First-principles data

DD-RSH-CAM with spin-orbit coupling run on SrCaU2O8 (space group R-3m) finished: theoretical bandgap difference (lowest direct − fundamental, DD-RSH-CAM) = 0.31 eV
r²SCAN+rVV10 run on SrAs2O4 (space group C2/m) finished: formation energy per atom = -1.9 eV per atom
r²SCAN run on Ca7GeRu16O48 (space group P31m, trigonal), (11-20)-oriented surface (remark: may be polar) finished: surface energy σ = 1.3 J/m^2
the study of doping limits (r²SCAN, against HSE06's band edges) run on SrSe2O5 (space group P-1, triclinic) finished: n-type Fermi-level limit below EC = 1.49 eV, p-type doping limit above the VBM = 1.06 eV
HSE06 run on CdMnSnO4 (space group Imma) finished: average volume per atom = 13 Å³ per atom
r²SCAN+rVV10 run on NiTe (space group P4/nmm, tetragonal), (0 0 1)-oriented surface finished: work function φ = 4.8 eV
r²SCAN+U run on Ni2InSbO6 (space group R3) finished: magnetic moment per atom = 0.0 μ_B/atom
r²SCAN run on tyrrellite (CuCo2Se4) finished: average volume per atom = 18 Å³ per atom
r²SCAN+U run on liebenbergite (Ni2SiO4) finished: average volume per atom = 10 Å³ per atom [observed: volume = 10.11 Å³/atom (diffraction)]
r²SCAN+rVV10 run on LiNbO3-type ZnSnO3, (10-10)-oriented surface finished: ionisation energy I at the semilocal level = 7.00 eV, electron affinity Eea calculated with a semilocal XC functional = 5.00 eV
r²SCAN+rVV10 run on LiScSb (space group P4/nmm, tetragonal), (0 0 1)-oriented surface finished: surface energy σ = 0.4 J/m^2
r²SCAN+rVV10 run on Ca3ZnMnO6 (space group R-3c, rhombohedral) finished: average volume per atom = 11 Å³ per atom